Q: What does DFT (PBEsol) give for wurtzite AlP in P63mc (+2% uniaxial strain along [11-20])?
A: The lowest optical phonon frequency at Γ (imaginary shown as negative) is 98.67 cm-1 and the average high-frequency dielectric constant is 8.411.
As measured, unstrained AlP (F-43m) has an electronic permittivity of 7.54.

Q: What does HSE06@PBE give for LaBiAl2O6 in R32?
A: The computed energy band gap is 3.9 eV.

Task: estimate the revPBE result for Cd4TeSeS2 in Cm.
Answer: Debye characteristic temperature from elastic data 174.2 K

Task: estimate the r2SCAN meta-GGA result for smithsonite (ZnCO3) in R-3c (at 5 GPa).
Answer: harmonic average of the effective mass of holes over crystal directions 1.624 m0

Q: What does DFT (PBE) give for ZrSi3C2Ge2 in P3m1 (remark: doubtful: it includes the strain energy of another functional's geometry)?
A: The E_form is 0.2 eV atom⁻¹.

Task: estimate the SevenNet-0 (machine-learned potential) result for LaMnCrIr2As12 in P-1 (remark: without LO-TO splitting).
Answer: highest-frequency Γ mode without LO–TO splitting 254 cm-1

Task: estimate the vdW-DF-C09 result for Ba2ZrPbO6 in P4/mmm.
Answer: E_form -2.8 eV atom⁻¹

Task: estimate the SCAN result for Li2SrGa2 in I4/mmm ((001) in-plane biaxial strain of +3%).
Answer: computed energy band gap 0.0 eV

Q: What does SevenNet-0 (machine-learned potential) give for Ni?
A: The volume per atom is 11 A^3/atom.
Experiment gives Ni (Fm-3m) a volume of 10.94 Å³/atom (diffraction).

Task: estimate the DFT (PBEsol) result for Co4FePt3 in I4/mmm ((001) in-plane biaxial strain of +2%).
Answer: DOS at EF 1.148 states/eV per atom, largest single-site spin moment (m_max) 2.911 μ_B and average of the two in-plane principal stresses (tension taken as positive) 5.586 GPa

Q: What does r2SCAN meta-GGA give for Ti5MoN6 in C2/m (uniaxial strain ∥ [001]: -2.4%)?
A: The volume per atom is 10 A^3/atom.

Q: What does DFT-LDA give for KCrSe2 in R3m (at the lattice parameters of KTiSe2)?
A: The magnetization M is 0.7 Bohr magnetons per atom.
In experiments on unstrained KCrSe2 (R-3m), the saturation moment per atom is 0.6825 μB (in a saturating field, 2 K, vibrating-sample magnetometry).

Q: What does rVV10 give for SnCdSeTe in R3m (at the lattice parameters of SnGeSeTe) (remark: without LO-TO splitting)?
A: The highest-frequency Γ mode without LO–TO splitting is 133 cm-1.

Task: estimate the rev-vdW-DF2 result for Na2NI in P-6m2.
Answer: density of states within about 0.2 eV of the Fermi energy 0.318 states/eV per atom

Q: What does GW (G0W0 from PBE) give for ordered Hf0.5Ti0.5O2 in Pmmn?
A: The computed direct band gap is 3.748 eV.

Q: What does DFT (PBEsol) give for InLiH2F2 in R3m (at 6 GPa)?
A: The conduction-band effective mass is 0.47 m0.

Task: estimate the DFT (PBEsol) result for SnSSe in R3m (uniaxial strain ∥ [1-100]: +0.8%).
Answer: a-axis length 7.541 Å, cell parameter along the c axis 18.30 Å, density ρ 5.108 g cm⁻³, mean nearest-neighbour distance 2.621 Å, shortest Sn–X distance (X in the first shell) 2.574 Å and first-shell Sn bond distance (max.) 2.714 Å

Task: estimate the DFT (PBEsol) result for Ge3N4 in I-43d (at 2 GPa).
Answer: volume per atom 11 A^3/atom

Task: estimate the DFT (PBEsol) result for VWGe2Si2 in P4/mmm (+2% biaxial strain in the (001) plane).
Answer: computed energy band gap 0.0 eV

Task: estimate the DFT (PBE) result for wurtzite ZnTe in P63mc.
Answer: E_form -0.5 eV atom⁻¹
As measured, ZnTe (F-43m) has a formation enthalpy of -117.57 kJ/mol.

Q: What does PET-OMat-S (machine-learned potential) give for TiNbRu2 in P4/mmm (-1.5% uniaxial strain along [110]) (remark: without LO-TO splitting)?
A: The highest-frequency Γ mode without LO–TO splitting is 292 cm-1.

Q: What does PET-OMat-S (machine-learned potential) give for NiAl in P2_13?
A: The E_form is -0.6 eV atom⁻¹.
When NiAl (Pm-3m) is measured, the formation enthalpy is -118 kJ/mol.

Q: What does DFT (PBEsol) give for InGaAl2O6 in R3 ((0001) in-plane biaxial strain of -3.6%)?
A: The perpendicular strain ε⊥ along the (0001) normal is 2.618 %.

Task: estimate the DFT (PBEsol) result for LaLuO3 in P3m1 (+1% uniaxial strain along [0001]).
Answer: strain energy 0.406 meV atom⁻¹ and stress along the uniaxial loading direction (positive for tension) 1.121 GPa